Calculated properties

## CsCl-type thallium monochloride
r2SCAN+rVV10 results
volume: 27.3 Å³/atom
experiment: volume = 29.68 Å³/atom (diffraction)

## La₃AgSb₂Te₂ (010) surface [Cc, no. 9]
r2SCAN+rVV10 results
ionization energy: 4.39 eV

## Cu₁₆Cd₈Sn₇TcTe₂₄Se₈ [Cm, no. 8]
r2SCAN+rVV10 results
formation energy: -0.26 eV/atom

## yttrium nickel oxide YNi₇O₁₂ [Im-3, no. 204]
r2SCAN results
net magnetic moment: 0.35 μB/atom